Simulation summary

Calculations on BaRuSb (P4/nmm) with DFT (PBEsol) yield a C33 of 31.23 GPa, a C44 of 13.43 GPa, a Poisson's ratio (Voigt–Reuss–Hill average) of 0.234, a polycrystalline longitudinal sound velocity of 3.125 km s⁻¹, an aggregate shear-wave velocity V$_S$ of 1.841 km s⁻¹ and an elastic Debye temperature θ$_D$ of 202.3 K.

Calculations on rhombohedral GaAlSe$_3$ (R3c, #161) with PET-OMAD-S (machine-learned potential) (remark: without LO-TO splitting) yield a highest optical phonon frequency at Γ of 306 cm^-1.

With DFT (PBEsol), we obtain for cubic SiN$_2$ (Pa$\bar{3}$, #205) (+1% [110] uniaxial strain) an atomic volume of 7.4 Å3/atom.

With DFT (PBEsol), we obtain for CsLiSe (P-6m2) (remark: without LO-TO splitting) a highest optical phonon frequency at Γ of 331 cm^-1.

With DFT-LDA, we obtain for monoclinic lithium peroxide (C2/m, #12) (-1.2% [010] uniaxial strain) an energy relative to the unstrained structure of 0.410 meV/atom and a uniaxial stress σ (positive in tension) of -1.097 GPa.

Calculations on InSbS4 (P2/m) with HSE06+D3(BJ) yield a theoretical bandgap of 1.18 eV.

Calculations on orthorhombic Li$_2$GeSe$_2$Te (Imm2, #44) ((001)-plane biaxial strain: +3%, cell clamped out of plane) with DFT (PBEsol) (remark: doubtful) yield a static dielectric constant of 9.6.

With r2SCAN meta-GGA, we obtain for trigonal TaNb$_2$MoP$_4$ (P3m1, #156) a DOS within ~0.2 eV of E$_F$ of 0.326 states/eV per atom.

Calculations on cubic BaTiIrGa (F$\bar{4}$3m, #216) with r2SCAN meta-GGA (remark: doubtful: the gap is so narrow that the bands may be crossed or inverted) yield a theoretical bandgap of 0.11 eV.

Calculations on tetragonal KAg$_2$SbSe$_4$ (I$\bar{4}$2m, #121) with rev-vdW-DF2 yield an E$_{form}$ of -0.32 eV per atom.

With r2SCAN-L, we obtain for rhombohedral Zn$_2$SSe (R3m, #160) ((0001)-plane biaxial strain: +2%, cell clamped out of plane) an energy relative to the unstrained structure of 7.962 meV/atom and a mean in-plane stress σ$_∥$ (positive = tensile) of 3.108 GPa.

With r2SCAN meta-GGA, we obtain for rhombohedral Ca$_3$Al$_2$Te$_6$ (R3, #146) an atomic volume of 38.4 Å3/atom.

With r2SCAN+D3(BJ), we obtain for monoclinic LuSbI$_6$ (C2, #5) ((001) plane strained biaxially by +2%) an energy relative to the unstrained structure of 3.239 meV/atom and a mean in-plane stress σ$_∥$ (positive = tensile) of 0.595 GPa.

Calculations on ZrInAl2 (I-4m2) with r2SCAN meta-GGA yield an e-ph resistivity at 300 K (I ∥ ab) of 10.91 micro-ohm cm, a c-axis electron-phonon resistivity at 300 K of 11.74 micro-ohm cm, an electron-phonon coupling constant λ of 0.211 and an electronic MFP λ$_e$ (T = 300 K) of 15.99 nm.

With HSE06 hybrid DFT, we obtain for rhombohedral Pb$_3$SnSe$_3$Te (R3m, #160) a theoretical bandgap of 0.62 eV.

Calculations on rhombohedral NaInS$_2$ (R$\bar{3}$m, #166) with r2SCAN meta-GGA yield an atomic volume of 20.9 Å3/atom. When it is measured, the volume is 20.76 Å³/atom (diffraction).

Calculations on K2MnH5 (P4/mmm, No. 123) with DFT (PBEsol) (remark: not the ground state) yield a crystal density of 1.881 g/cm³, a mean nearest-neighbour distance of 1.953 Å, an a-axis length of 5.848 Å, a c lattice constant of 3.567 Å and a ⟨d⟩ from the Mn site to its 6 NNs of 1.704 Å.

With MS0, we obtain for Fr2CsI3Cl6 (C2/m) (remark: doubtful) a directional harmonic mean hole mass ⟨1/m$_h$*⟩⁻¹ of 1.725 m_0.

Calculations on tetragonal TiMo$_3$ (P4/mmm, #123) with r2SCAN meta-GGA yield a C13 of 152.3 GPa, a C33 of 388.5 GPa, a C44 of 57.33 GPa, a Poisson's ratio (Voigt–Reuss–Hill average) of 0.355, a polycrystalline longitudinal sound velocity of 6.076 km s⁻¹ and an aggregate shear-wave velocity V$_S$ of 2.878 km s⁻¹.

Calculations on cubic MgCd$_3$S$_4$ (P$\bar{4}$3m, #215) with LAK yield a theoretical bandgap of 2.34 eV.

With TM, we obtain for tetragonal Mg$_2$NiAu$_4$ (I4/mmm, #139) a DOS within ~0.2 eV of E$_F$ of 0.295 states/eV per atom.

With rMS-RPBEl, we obtain for trigonal AlAgSeS (P3m1, #156) an E$_{form}$ of -0.54 eV per atom.

With PET-OMAD-S (machine-learned potential), we obtain for rhombohedral Ga$_2$Al$_3$N$_5$ (R3m, #160) ((0001) plane strained biaxially by -2.4%) a directionally averaged lattice thermal conductivity κ$_L$ at 300 K of 138.7 W/mK, a κ$_L$ (⊥ c, 300 K) of 168.2 W/mK and an orientation-averaged phonon thermal conductivity at 300 K for isotopically pure material of 149.1 W/mK.

With DFT (PBEsol), we obtain for hexagonal VCrIr$_3$Co$_3$ (P$\bar{6}$m2, #187) a theoretical bandgap of 0.00 eV.